Computed values

## chalcopyrite CuBSe2
HSE06 results
computed least direct gap: 2.38 eV
computed band gap with spin-orbit coupling: 2.34 eV
density: 5.68 g/cm³
energy above competing phases: -8 meV/atom

## wurtzite AlAs (P63mc)
r2SCANh results
computed least direct gap: 2.77 eV
density: 3.71 g/cm³
measured: AlAs (F-43m): smallest direct gap = 3.02 eV; AlAs (zincblende, F-43m): density = 3.76 g/cm³

## triclinic KBOF3 (P-1)
HSE06 results
computed least direct gap: 6.80 eV

## orthorhombic zinc sulphide (Pnma)
HSE06 results
computed least direct gap: 3.49 eV
measured: ZnS (F-43m): band gap = 3.7 eV (295 K, optical transmission)

## triclinic TlGa3Al4I16 (thallium gallium aluminum iodide) (P1)
HSE06 results
computed least direct gap: 4.02 eV

## orthorhombic LaYNi2O7 (lanthanum yttrium nickel oxide) (Imma)
r2SCAN+U results
computed least direct gap: 0.81 eV

## tetragonal lithium indium oxide
HSE06 results
computed least direct gap: 4.10 eV

## TcAlGe (P4/nmm)
HSE06 results
computed least direct gap: 1.40 eV

## MgHgSn2As4 (I-4)
HSE06 results
computed least direct gap: 0.46 eV
computed band gap with spin-orbit coupling: 0.34 eV

## PHF4 (Cmcm)
HSE06 results
computed least direct gap: 9.62 eV

## Te9S (P3121)
HSE06 results
computed least direct gap: 1.12 eV

## cubic Ba2Si5O12 (P2_13)
r2SCAN0 results
computed least direct gap: 7.92 eV
computed band gap with spin-orbit coupling: 7.91 eV
density: 4.67 g/cm³
energy above competing phases: 99 meV/atom

## zinc blende beryllia
HSE06 results
computed least direct gap: 9.52 eV
measured: BeO (P63mc): band gap = 10.4 eV

## trigonal Ta2V4O9 (tantalum vanadium oxide) (P3c1)
r2SCAN+U results
computed least direct gap: 1.41 eV

## cubic rubidium disilicate (P-43m)
HSE06 results
computed least direct gap: 6.20 eV
computed band gap with spin-orbit coupling: 6.16 eV

## TlAu2ScCl6 (C2/m)
HSEsol results
computed least direct gap: 4.36 eV
computed band gap with spin-orbit coupling: 4.05 eV
density: 4.45 g/cm³
energy above competing phases: 77 meV/atom

## monoclinic CsTlZnSiTe4 (C2/c)
HSE06 results
computed least direct gap: 1.73 eV
computed band gap with spin-orbit coupling: 1.59 eV
density: 5.03 g/cm³
energy above competing phases: 20 meV/atom

## tetragonal Cu2HgTiSe4 (copper mercury titanium selenide) (I-42m)
HSE06 results
computed least direct gap: 1.19 eV

## orthorhombic Sr4Sn2Se9 (strontium tin selenide) (Pbam)
HSE06 results
computed least direct gap: 1.58 eV
computed band gap with spin-orbit coupling: 1.54 eV

## orthorhombic Cu2GeO3 (Cmc2_1)
HSE06 results
computed least direct gap: 2.50 eV
density: 3.39 g/cm³
energy above competing phases: 74 meV/atom

## triclinic Ba2TiNb2WO12 (P1)
HSE06 results
computed least direct gap: 4.44 eV
computed band gap with spin-orbit coupling: 3.83 eV

## triclinic Si4B30As4P (P-1)
HSE06 results
computed least direct gap: 3.64 eV

## CsHgGaTe3 (C2/c)
HSE06 results
computed least direct gap: 1.63 eV

## Ba3CeRuO6 (R-3c)
HSE06 results
computed least direct gap: 1.83 eV